First-principles data

gallium monoarsenide by DFT-r2SCAN => a-axis lattice thermal conductivity at 300 K (r2SCAN, phonon BTE) 44.28 W/(m K), b-axis κl at T = 300 K obtained by solving the BTE with the r²SCAN functional 44.28 W/(m K), c-axis phonon thermal conductivity κph at T = 300 K (Boltzmann transport equation, r²SCAN meta-GGA) 44.28 W/(m K), phonon mean free path at which the normalized cumulative κL reaches 0.5 (BTE with r2SCAN, T = 300 K) 180.8 nm, isotope-pure κph at T = 300 K, averaged over directions (BTE, r2SCAN) 45.32 W/(m K), four-phonon contribution to the total scattering rate of heat-carrying phonons at 300 K (BTE, r2SCAN) 10.3 %; vs expt.: thermal conductivity 0.46 W/(cm K) (high resistivity), thermal conductivity 45 W/(m K) (300 K)
aluminum orthotantalate [C2/m, monoclinic] by DFT-r2SCAN => a-axis lattice thermal conductivity at 300 K (r2SCAN, phonon BTE) 15.01 W/(m K), b-axis κl at T = 300 K obtained by solving the BTE with the r²SCAN functional 23.00 W/(m K), c-axis phonon thermal conductivity κph at T = 300 K (Boltzmann transport equation, r²SCAN meta-GGA) 15.43 W/(m K), phonon mean free path at which the normalized cumulative κL reaches 0.5 (BTE with r2SCAN, T = 300 K) 101.0 nm, isotope-pure κph at T = 300 K, averaged over directions (BTE, r2SCAN) 17.85 W/(m K), four-phonon contribution to the total scattering rate of heat-carrying phonons at 300 K (BTE, r2SCAN) 3.0 %; vs expt.: thermal conductivity 3.9 W/(m K) (polycrystal, 94.5% dense, 298 K, laser flash with DSC heat capacity)
CaBi4O9 [P2/c, monoclinic] by DFT-r2SCAN => a-axis lattice thermal conductivity at 300 K (r2SCAN, phonon BTE) 1.45 W/(m K), b-axis κl at T = 300 K obtained by solving the BTE with the r²SCAN functional 1.37 W/(m K), c-axis phonon thermal conductivity κph at T = 300 K (Boltzmann transport equation, r²SCAN meta-GGA) 1.79 W/(m K), phonon mean free path at which the normalized cumulative κL reaches 0.5 (BTE with r2SCAN, T = 300 K) 18.9 nm, isotope-pure κph at T = 300 K, averaged over directions (BTE, r2SCAN) 1.55 W/(m K), four-phonon contribution to the total scattering rate of heat-carrying phonons at 300 K (BTE, r2SCAN) 10.7 %
MgHg2Te3 [Cc, monoclinic] by r2SCAN+rVV10 => a-axis lattice thermal conductivity at 300 K (r2SCAN, phonon BTE) 0.43 W/(m K), b-axis κl at T = 300 K obtained by solving the BTE with the r²SCAN functional 0.40 W/(m K), c-axis phonon thermal conductivity κph at T = 300 K (Boltzmann transport equation, r²SCAN meta-GGA) 0.50 W/(m K), phonon mean free path at which the normalized cumulative κL reaches 0.5 (BTE with r2SCAN, T = 300 K) 21.2 nm, isotope-pure κph at T = 300 K, averaged over directions (BTE, r2SCAN) 0.44 W/(m K), four-phonon contribution to the total scattering rate of heat-carrying phonons at 300 K (BTE, r2SCAN) 36.3 %
chalcopyrite BeSiAs2 [I-42d, tetragonal] by DFT-r2SCAN => a-axis lattice thermal conductivity at 300 K (r2SCAN, phonon BTE) 122.75 W/(m K), b-axis κl at T = 300 K obtained by solving the BTE with the r²SCAN functional 122.75 W/(m K), c-axis phonon thermal conductivity κph at T = 300 K (Boltzmann transport equation, r²SCAN meta-GGA) 124.28 W/(m K), phonon mean free path at which the normalized cumulative κL reaches 0.5 (BTE with r2SCAN, T = 300 K) 383.8 nm, isotope-pure κph at T = 300 K, averaged over directions (BTE, r2SCAN) 124.45 W/(m K), r2SCAN four-phonon scattering fraction for heat-carrying modes at 300 K 14.12 %
GeTeSe [P21/c] by r2SCAN+D4 => a-axis lattice thermal conductivity at 300 K (r2SCAN, phonon BTE) 0.41 W/(m K), b-axis κl at T = 300 K obtained by solving the BTE with the r²SCAN functional 0.75 W/(m K), c-axis phonon thermal conductivity κph at T = 300 K (Boltzmann transport equation, r²SCAN meta-GGA) 1.07 W/(m K), four-phonon contribution to the total scattering rate of heat-carrying phonons at 300 K (BTE, r2SCAN) 18.0 %, phonon mean free path at which the normalized cumulative κL reaches 0.5 (BTE with r2SCAN, T = 300 K) 8.6 nm, isotope-pure κph at T = 300 K, averaged over directions (BTE, r2SCAN) 0.75 W/(m K)